Compound  Space group  System  Method  Remark  Result  experiment
monoclinic AsNO  Cc  -  DFT-PBEsol  -  theoretical energy gap 2.3 eV  -
VW4Ge3  I4/mcm  -0.75% biaxial strain in the (001) plane  SevenNet-0 (machine-learned potential)  -  mean atomic volume 15 Å3/atom  -
tetragonal ZrPt5Co2  I4/mmm  -  DFT-r2SCAN  -  polycrystalline transverse sound velocity 2.319 km/s; Debye temperature derived from elastic moduli 314.6 K  -
SrSbS4  P-1  -  DFT (LDA)  -  theoretical energy gap 0.7 eV  -
Cr5Ga2C3  R-3m  at 12 GPa  DFT-r2SCAN  -  N(E) within ~0.2 eV of EF 0.848 states/eV per atom  -
dolomite-type MgCdC2O6  R-3  -1.5% uniaxial strain along [11-20]  DFT-PBEsol  -  energy relative to the unstrained structure 1.248 meV/atom; σ (uniaxial, tension positive) -2.426 GPa  -
In2NiAu3Sn3  P3m1  -  DFT-HSE06  -  N(E) within ~0.2 eV of EF 0.353 states/eV per atom  -
orthorhombic SnSi2  Imma  -  DFT-PBEsol  -  unit-cell edge length a 3.579 Å; lattice parameter b 5.381 Å; unit-cell parameter c 12.17 Å; density ρ 4.957 g cm⁻³; avg. NN distance rNN 2.564 Å; d_min(Sn–any atom) 2.724 Å  -
hexagonal Bi2Ge3O9  P6_3/m  -  DFT-r2SCAN  -  unit-cell edge length a 6.993 Å; unit-cell parameter c 9.913 Å; density ρ 6.169 g cm⁻³; avg. NN distance rNN 1.802 Å; shortest Ge–neighbor distance in the first coordination shell 1.738 Å; longest Ge–neighbour distance in the first coordination sphere 1.780 Å  a = 7.006, c = 9.786 Å (diffraction)
rhombohedral TlBiSTe  R3m  on the lattice of KBiSTe  DFT-HSE06  -  theoretical energy gap 1.1 eV  -
SrPd4O8  R-3m  +1.5% biaxial strain in the (0001) plane  BEEF-vdW  doubtful: the average over energy may be far from the value at the Fermi level itself, and can even change the other way  N(E) within ~0.4 eV of EF 0.790 states/eV per atom  -
rhombohedral MgCdSSe  R3m  -1.5% uniaxial strain along [0001]  MACE-MPA-0 (machine-learned potential)  -  energy relative to the unstrained structure 1.149 meV/atom; σ (uniaxial, tension positive) -0.910 GPa  -